{"formula": "Ge9C", "sg": "Cm, no. 8", "xc": "DFT-r2SCAN", "theoretical band gap [eV]": 0.00}
{"formula": "Ti3Sb", "sg": "I4/mcm, no. 140", "lab value": "Ti3Sb (Pm-3n): band gap 0 eV (a metal, no gap)", "xc": "DFT-r2SCAN", "theoretical band gap [eV]": 0.00}